Calculations on tetragonal SnSe (tin(II) selenide) (space group P4/nmm, no. 129) with rev-vdW-DF2 (remark: doubtful) yield a softest optical mode frequency at q = 0 (negative if unstable) of 51.38 cm^-1.
With GGA-PBEsol, we obtain for tetragonal PbTiO3 (lead titanium oxide) (space group I4/mcm, no. 140) a calculated density of 8.351 g/cm^3, a mean nearest-neighbour distance of 2.105 Å, a lattice parameter a of 5.537 Å, a unit cell dimension c of 7.864 Å and a mean Pb-site bond distance (CN = 8) of 2.719 Å. Experiment gives PbTiO3 (P4mm) a density of 7.9 g/cm³ (single crystal).
With PBE+D3(BJ), we obtain for HfO2 (space group P-3m1) a C33 of 33.11 GPa and a C44 of 3.62 GPa.
Calculations on hexagonal ordered W0.5Mo0.5Te2 (space group P-6m2, no. 187) (at 2 GPa) with rev-vdW-DF2 yield a cell volume per atom of 24.5 A^3/atom.
Calculations on cubic ordered Ba0.5Sr0.5TiO3 (space group Fm-3m, no. 225) (+0.75% biaxial strain in the (111) plane) with GGA-PBEsol yield a strain energy E_s of 1.411 meV/atom and a half-trace of the in-plane stress tensor (compression negative) of 2.809 GPa.
Calculations on tetragonal MoO6Sr2Zr (space group P4/mmm, no. 123) with GGA-PBEsol yield a cell volume per atom of 13.2 A^3/atom.
Calculations on InGaP2 (space group Pmn21) (+2% uniaxial strain along [100]) with GGA-PBEsol yield a lattice parameter a of 4.069 Å, a b of 8.018 Å, a unit cell dimension c of 5.594 Å, a calculated density of 4.486 g/cm^3, a mean nearest-neighbour distance of 2.399 Å and a d_min(In–first shell) of 2.526 Å.
Calculations on MoAg (space group Cmmm) (+1% uniaxial strain along [001]) with GGA-PBE yield an electronic density of states near the Fermi level (within about 0.2 eV) of 0.732 states/eV per atom, a strain energy E_s of 0.687 meV/atom and a uniaxial normal stress (compression negative) of 1.249 GPa.
With GGA-PBEsol, we obtain for Sr2FeO3Cl (space group P4/nmm) (-1.5% uniaxial strain along [110]) (remark: doubtful) an electronic density of states near the Fermi level (within about 0.4 eV) of 0.294 states/eV per atom and a spin polarization around the Fermi energy of -58.52 %.
With GGA-PBEsol, we obtain for orthorhombic ordered Ge0.5Si0.5C (space group Pmm2, no. 25) a cell volume per atom of 11.6 A^3/atom.
With GGA-PBE, we obtain for orthorhombic Ag3Cd (space group Pnnm, no. 58) (-1% biaxial strain in the (100) plane) a cell volume per atom of 18.6 A^3/atom.
With PET-MAD-S 1.6 (machine-learned potential), we obtain for monoclinic ordered PbGe0.5Si2.5 (space group Cm, no. 8) (on the lattice of Sn2GeSi5) a softest optical mode frequency at q = 0 (negative if unstable) of 42.40 cm^-1.
With GGA-PBE, we obtain for tetragonal CSi7 (space group P-4m2, no. 115) a bulk modulus B_0 of 101 GPa.
Calculations on tetragonal HfNbO6Sr2 (space group I4/m, no. 87) (-2.25% biaxial strain in the (100) plane, other dimensions held) with GGA-PBE yield an electronic density of states near the Fermi level (within about 0.2 eV) of 0.234 states/eV per atom.
With DFT-LDA, we obtain for Hg2SSe (space group Cm) a calculated energy gap of 0.00 eV.
With rev-vdW-DF2, we obtain for hexagonal ordered W0.25Mo0.75S2 (space group P-6m2, no. 187) an effective mass of electrons of 0.62 m_0.
Calculations on rhombohedral CdS (cadmium(II) sulfide) (space group R3m, no. 160) with PET-MAD-S 1.6 (machine-learned potential) yield a formation energy per atom of -0.83 eV atom⁻¹. Measurements on CdS (hexagonal, P63mc) find a formation enthalpy of -149.4 kJ/mol (298 K).
Calculations on trigonal GaLiOTe (space group P3m1, no. 156) with SevenNet-l3i5 (machine-learned potential) yield a cell volume per atom of 19.9 A^3/atom.
Calculations on cubic Au3Mg (space group Pm-3m, no. 221) with EAM (force field) yield a Hill shear modulus of 27.50 GPa, an E_VRH of 77.09 GPa, a C11 of 148.0 GPa, a C12 of 121.5 GPa, a C44 of 44.59 GPa and a Poisson's ratio (Voigt–Reuss–Hill average) of 0.401.
Calculations on rhombohedral AgMn4O8 (space group R-3m, no. 166) (+2.4% uniaxial strain along [11-20]) with GGA-PBEsol (remark: doubtful) yield an electronic density of states near the Fermi level (within about 0.4 eV) of 0.335 states/eV per atom and a spin polarization around the Fermi energy of -93.73 %.
With r2SCAN meta-GGA, we obtain for orthorhombic Na2MoO4 (disodium molybdate) (space group Cmcm, no. 63) (on the lattice of Na2CrO4) (remark: without LO-TO splitting) a highest Γ-point phonon frequency of 951 cm^-1. In experiments on unstrained Na2MoO4 (cubic spinel, Fd-3m), the highest zone-centre phonon is 888 cm⁻¹ (powder, 300 K, Raman spectroscopy).
Calculations on NiCr2Se4 (space group Fd-3m) with PET-OMat-S (machine-learned potential) yield a softest optical mode frequency at q = 0 (negative if unstable) of 86.88 cm^-1.
With PBE+D3(BJ), we obtain for Sn2Re2S7Se (space group P3m1) a cell volume per atom of 20.0 A^3/atom.
Calculations on monoclinic BiGe2Sb3Te8 (space group Pm, no. 6) with revTPSS yield a calculated energy gap of 0.00 eV.